A (010) slab of IrRhPd2 (space group C2/m) (t_film = 8.1 Å) was studied in PET-OMAD-S (machine-learned potential), where its surface energy equals 2.29 J/m2. A (010) slab of Au2O3 (space group Fdd2) (t_film = 9.6 Å) was studied in DFT-PBEsol, where its ionization energy equals 6.56 eV. Within DFT-HSE06, a (001) slab of α-cristobalite-like CO2 (space group P41212) (t_film = 4.2 Å) is found to have an ionization energy of 10.43 eV. Within DFT-HSE06, neutral antisite Zn on the vanadium sublattice (Zn_{V}) in ZnV2O6 (space group C2) (supercell of 36 atoms) (remark: doubtful: the moment doesn't fit the electron count, so bands are partly filled on this k-mesh) is found to have a calculated widest gap near the Fermi level of 1.750 eV, a calculated gap between filled and empty levels of 0.000 eV, a net spin moment of the cell of 2 μB and a largest spin moment on one atom of 0.801 μB. Experimentally, undoped ZnV2O6 (C2/m) has a band gap of 2.09 eV (powder, diffuse reflectance).